Formula, Symmetry, System, Method, Volume [Å³ per atom], experiment
yttrium scandate, "P6₃/mmc, No. 194", -, DFT (PBEsol), 13.3, -
ordered Ta₀.₅Nb₀.₅As₀.₅P₀.₅, "Imm2, No. 44", -3.6% biaxial strain in the (010) plane, DFT (PBEsol), 15.7, -
HfZrGe2O8, I-4, +2% biaxial strain in the (100) plane, MACE-MPA-0 (machine-learned potential), 11.0, -
ordered Ge₀.₂₅Si₀.₇₅, "Cmcm, No. 63", +4.5% uniaxial strain along [001], MACE-MPA-0 (machine-learned potential), 21.5, -
chalcopyrite silver indium sulfide, "I4̄2d, No. 122", -3% biaxial strain in the (110) plane, SevenNet-l3i5 (machine-learned potential), 24.6, unstrained AgInS2 (I-42d): volume = 24.16 Å³/atom (diffraction)
BaAl2SnO6, I-42m, -, revTPSS, 11.0, -
ScAl₅N₆, "C2/m, No. 12", -2% uniaxial strain along [010], DFT (PBEsol), 8.7, -
tungsten trisulfide, "P6/mmm, No. 191", -, GFN1-xTB (tight binding), 27.6, -
BiSbSe2Te, R3m, +1.5% biaxial strain in the (0001) plane, DFT-LDA, 28.6, -
Li3As, P6/mmm, -, DFT (PBEsol), 21.3, Li3As (P63/mmc): volume = 16.27 Å³/atom (diffraction)
VReSTe₃, "P3m1, No. 156", at 1 GPa, r2SCAN+D3(BJ), 22.1, -
TiReS₄, "P6̄m2, No. 187", -, PBE+D3(BJ), 17.6, -
1T-tantalum diselenide, -, +1% biaxial strain in the (0001) plane, DFT-LDA, 20.6, unstrained TaSe2 (P63/mmc): volume = 21.58 Å³/atom (diffraction)
ordered CdS₀.₅Se₀.₅, "I2₁2₁2₁, No. 24", +2% biaxial strain in the (001) plane, Stillinger-Weber (force field), 26.9, -
rock-salt molybdenum mononitride, -, -, r2SCAN meta-GGA, 10.1, MoN (P63mc): volume = 10.01 Å³/atom (diffraction)
α-strontium disilicide, -, -4.5% biaxial strain in the (111) plane, optB88-vdW, 22.3, unstrained SrSi2 (P4332): volume = 23.04 Å³/atom (diffraction)